Calculated properties

Compound & Symmetry & Case & expt. & Method & Average volume per atom [Å^3/atom] \\
\hline
Nb$_2$Te & #12 & - & - & r2SCAN+D4 & 22.8 \\
Hg3BeTe4 & I-42m & - & - & r2SCAN meta-GGA & 31.6 \\
Ni$_2$Ir & #63 & - & - & r2SCAN meta-GGA & 11.9 \\
Sr$_{16}$Co$_7$MnTe$_8$O$_{48}$ & #2 & - & - & r2SCAN+U & 12.7 \\
Ca7GaNb8F48 & P-1 & - & - & r2SCAN meta-GGA & 18.5 \\
In$_2$Te & #69 & - & - & r2SCAN meta-GGA & 29.7 \\
Cu$_2$MgV$_2$O$_8$ & #2 & - & Cu2MgV2O8 (P21/c): volume = 11.92 Å³/atom (diffraction) & r2SCAN+U & 12.0 \\
theta-TaN & #187 & - & volume = 10.78 Å³/atom (diffraction) & r2SCAN meta-GGA & 10.8 \\
HfCuGe & #62 & - & - & DFT (PBEsol) & 15.4 \\
Mg$_2$Ge$_2$AsP$_3$ & #5 & - & - & HSE06 hybrid DFT & 22.6 \\
K$_2$Ge$_2$O$_5$ & #15 & - & - & r2SCAN+rVV10 & 17.2 \\
CuV5O12 & C2/m & - & - & r2SCAN+U & 10.3 \\
SrZnOSe & #186 & - & - & HSE06 hybrid DFT & 20.8 \\
calcite-type ScBO$_3$ & - & - & volume = 9.93 Å³/atom (diffraction) & HSE06 hybrid DFT & 10.0 \\
Ag$_4$Ga$_3$Sb(SO$_4$)$_8$ & #8 & non-spin-polarized & - & r2SCANh & 12.9 \\
Ca$_2$MnF$_6$ & #136 & - & - & r2SCAN+U+rVV10 & 14.7 \\